Simulation summary

Crystal & Symmetry & System & Functional & Remark & Result & lab value \\
\hline
VTiTa$_2$C$_4$ & C2/m & +2.4% uniaxial strain along [010] & PW91 & - & electronic density of states near the Fermi level (within about 0.2 eV) 0.423 states/eV per atom & - \\
FeMg3S8 & R-3 & -3% biaxial strain in the (11-20) plane & DFT (PBEsol) & - & strain energy E$_s$ 16.83 meV/atom; average in-plane stress (tensile positive) -5.433 GPa & - \\
HfO2 & P42/nmc & -1.5% biaxial strain in the (110) plane & DFT (PBE) & without LO-TO splitting & highest Γ-point phonon frequency 671 cm⁻¹ & unstrained HfO2 (P21/c): highest zone-centre phonon 773 cm⁻¹ (Raman scattering) \\
TaNbSb2 & Imm2 & -1.6% biaxial strain in the (100) plane & DFT (PBEsol) & - & strain energy E$_s$ 4.787 meV/atom; average in-plane stress (tensile positive) -2.390 GPa & - \\
CuW & P4/nmm & - & r2SCAN meta-GGA & - & electronic density of states near the Fermi level (within about 0.2 eV) 0.494 states/eV per atom; Fermi-surface average of v$_F$ 4.500 10⁵ m/s & - \\
AuHf$_2$ & I4/mmm & - & MACE-MPA-0 (machine-learned potential) & without LO-TO splitting & highest Γ-point phonon frequency 157 cm⁻¹ & - \\
Ni$_3$Co$_3$Cu$_2$ & R$\bar{3}$m & at 10 GPa & DFT (PBE) & - & a 3.931 angstrom; c-axis lattice parameter 19.19 angstrom; D$_{calc}$ 9.310 g/cm³; average nearest-neighbor distance ⟨d$_{NN}$⟩ 2.394 angstrom; minimum first-shell coordination distance d$_{min}$ of Ni 2.387 angstrom; distance from Ni to its farthest first-shell neighbor 2.410 angstrom & - \\
zirconium silicate (ZrSiO$_4$) & R$\bar{3}$m & - & DFT (PBEsol) & - & atomic volume 9 Å3/atom & ZrSiO4 (I41/amd): volume 10.90 Å³/atom (diffraction) \\
Ti4Si3Ge & P2/m & - & DFT (PBE) & - & electronic density of states near the Fermi level (within about 0.2 eV) 0.533 states/eV per atom; shear modulus (VRH average) 56.10 GPa; VRH-averaged elastic modulus E 146.5 GPa; Poisson's ratio ν$_H$ in the Hill approximation 0.306; longitudinal wave velocity of the polycrystalline aggregate 6.466 km s⁻¹; polycrystalline transverse sound velocity 3.420 km s⁻¹ & - \\
ferroelectric LiNbO3 & R3c & -1.5% biaxial strain in the (0001) plane & DFT-LDA & - & frequency of the lowest Γ-point optical mode (negative values denote imaginary frequencies) 159.8 cm⁻¹ & - \\
CoSi & P63/mmc & - & RPBE & - & density of states at the Fermi level 0.852 states/eV per atom; Fermi-surface average of v$_F$ 3.463 10⁵ m/s & - \\
In$_2$PAs & P2$_1$3 & - & DFT (PBE) & - & atomic volume 26 Å3/atom & - \\